In the lab, C23H11F5O2S2 (P-1) at ambient pressure shows a volume of 11.21 Å³/atom (293 K, diffraction).
Task: estimate the HSE06+D3(BJ) result for C23H11F5O2S2 (space group P-1) (at 1 GPa).
Answer: average volume per atom 10.1 Å3/atom